Simulation summary

DFT-r2SCAN run on Ti5Nb5P6 (Amm2) finished: mean atomic volume = 14.7 Å^3/atom
DFT-r2SCAN run on CsMgRhF6 (Imma) finished: Bader volume averaged over Cs sites = 37.1 Å³, Bader volume averaged over Mg sites = 4.4 Å³, Bader volume averaged over Rh sites = 12.0 Å³, Bader volume averaged over F sites = 14.3 Å³
DFT-r2SCAN run on CsPb(BF4)3 (Cm) finished: shortest B–F distance = 1.36 Å, shortest Pb–F distance = 2.52 Å, shortest Cs–F distance = 3.04 Å
DFT-r2SCAN run on La2Ni2Ge2C (C2/m) finished: bare Drude plasma energy = 3.31 eV, lowest bare plasma energy over all polarisations = 2.62 eV, lowest plasmon energy ħω_pl = 13.72 eV, absorptance averaged over the solar spectrum in the opaque limit = 48 %, light transmittance τ_v of a 10 nm layer = 31 %, width of the hyperbolic region = 0.00 eV
DFT-r2SCAN run on Cd3(BO3)(PO4) (Pna21) finished: electron effective mass m_e* along the b direction = 0.38 m_0, electron effective mass along [001] = 0.39 m_0, electron effective mass m_e* along the a direction = 0.46 m_0
DFT-r2SCAN run on MgPt4CuAl2 (R-3m) finished: DOS at the Fermi level = 0.41 per eV per atom
r2SCAN+U+rVV10 run on TlCaTiCl6 (C2/c) finished: depth of the opposite-spin VBM below the overall VBM = 0.91 eV, opposite-spin conduction band edge above the CBM = 0.62 eV
DFT-r2SCAN run on SrCa2Ag (P4/mmm) finished: mean atomic volume = 36.3 Å^3/atom
DFT-r2SCAN run on BaIn2Sn2 (I4/mmm) finished: DOS at the Fermi level = 0.41 per eV per atom
DFT-r2SCAN run on La2Ni2Zn (Immm) finished: Zn 3d electron count per atom (filled states) = 9.9, Zn 3d-band center vs. E_F (occupied states) = -7.28 eV
r2SCAN+U run on AgMnCl3 (R-3) finished: mean combined spin moment of each Mn atom and the polarization it induces = 5 μB
DFT-r2SCAN run on W2RhB2 (P4/mbm) finished: shortest B–B bond length = 1.80 Å, shortest Rh–B distance = 2.22 Å, shortest W–B distance = 2.42 Å
DFT-r2SCAN run on Hf4Pd (I4/mmm) finished: bare Drude plasma energy = 3.71 eV, lowest bare plasma energy over all polarisations = 3.44 eV, lowest plasmon energy ħω_pl = 16.36 eV, −ε_1/ε_2 at 633 nm = 0.14, absorptance averaged over the solar spectrum in the opaque limit = 40 %, light transmittance τ_v of a 10 nm layer = 27 %
DFT-r2SCAN run on AgAuGa4 (P4/mmm) finished: ε′(633 nm) = -1.9, absorptive part ε_2 of the complex permittivity for 633 nm light = 34
r2SCAN shifted to the HSE06 gap + spin-orbit coupling run on Tl2HgGeTe4 (I-42m) finished: static index of refraction (electronic only) = 3.86, ε_inf = 14.9, refractive index at a wavelength of 589 nm = 4.07, birefringence in the long-wavelength limit = 0.177, refractive-index anisotropy at 589 nm = 0.732, direct absorption onset at α = 1 μm⁻¹ = 0.74 eV
r2SCAN+U+rVV10 run on Na2CaMnCl6 (R3) finished: magnetic moment per atom = 0.50 μ_B/atom
DFT-r2SCAN run on Cs2Pa(BO3)2 (R-3m) finished: m_e* = 2.30 m_0
DFT-r2SCAN run on BaCa2Ga2Al3 (P63/mmc) finished: CIE L* = 79, a* value = -2, color parameter b* = 3, C* (CIELAB color) = 3
r2SCAN+rVV10 run on Y4BiTe2Se (P2/m) finished: 11 component of the elastic stiffness tensor in Voigt notation = 117 GPa, 12 component of the elastic stiffness tensor in Voigt notation = 36.4 GPa, 13 component of the elastic stiffness tensor in Voigt notation = 53.3 GPa, 22 component of the elastic stiffness tensor in Voigt notation = 115 GPa, 23 component of the elastic stiffness tensor in Voigt notation = 54.8 GPa, 33 component of the elastic stiffness tensor in Voigt notation = 95.1 GPa
DFT-r2SCAN run on CaZn4 (I4/mmm) finished: shear modulus = 17.5 GPa, E = 48.1 GPa, Poisson's coefficient ν = 0.37, calculated density = 5.42 g/cc, modulus of hydrostatic compression = 61.9 GPa, universal anisotropy index A^U = 2.1
r2SCAN+rVV10 run on RbTl2UBr8 (P2/m) finished: average Bader charge of Rb = 0.87 e, average Bader charge of Tl = 0.68 e, average Bader charge of U = 2.25 e, average Bader charge of Br = -0.56 e
DFT-r2SCAN run on Ba3Tc2O7 (I4/mmm) finished: mean atomic volume = 14.5 Å^3/atom
DFT-r2SCAN run on hexagonal ReB2 finished: bulk elastic modulus = 354 GPa; vs measured: bulk modulus 360 GPa (hexagonal ReB2, synchrotron powder XRD in diamond anvil cell)
r2SCAN+U run on CaLaMnCrO6 (Pc) finished: N_V (300 K) = 3.5e+20 per cm³, separation of the two highest valence bands in the VBM spin channel = 0.00 eV, energy separation between the spin-up and spin-down valence-band maxima = 1.12 eV
DFT-r2SCAN run on LaAg2Sn2 (P4/nmm) finished: N(E_F) including spin-orbit coupling = 0.44 per eV per atom
r2SCAN+rVV10 run on C5H7N3OS (P-1) finished: size of the S NMR quadrupolar coupling C_Q = 37.3 MHz, highest pure quadrupole resonance frequency of sulfur = 20.7 MHz
DFT-HSE06 run on Na2CrMoO4 (P2/m) finished: computed smallest direct band-gap energy E_g,dir = 3.07 eV
r2SCAN+rVV10 run on Y6Sb2PTe3 (C2/m) finished: formation energy = -1.62 eV per atom
DFT-r2SCAN run on Sr5Ga2Sb (I4/mcm) finished: average Bader charge of Sr = 1.23 e, average Bader charge of Ga = -1.84 e, average Bader charge of Sb = -2.28 e
DFT-r2SCAN run on Zr6C3O2 (C2/m) finished: average Bader charge of Zr = 1.62 e, average Bader charge of C = -2.23 e, average Bader charge of O = -1.52 e
DFT-r2SCAN run on ordered Sn0.25Ge0.75O2 (Immm) finished: conduction-band density-of-states effective mass = 0.25 m_0, effective density of states at the conduction band edge at 300 K = 3.1e+18 per cm³, splitting between the lowest and second-lowest conduction bands = 3.05 eV, m_h = 1.5 m_0, m_dh* = 1.4 m_0, N_V (300 K) = 4.3e+19 per cm³
r2SCAN+rVV10 run on C15H11CuN11 (P-1) finished: magnetic moment per atom = 0.03 μ_B/atom